Computed values

[GGA-PBE] Mo5SiB2 (I4/mcm): volume = 12.7 Å³ per atom [lab value: volume = 12.47 Å³/atom (diffraction)]
[DD-r²SCANH with spin-orbit coupling] RaLu₂O₄ (Cmcm): Eg^dir − Eg (DD-r2SCANH) = 0.04 eV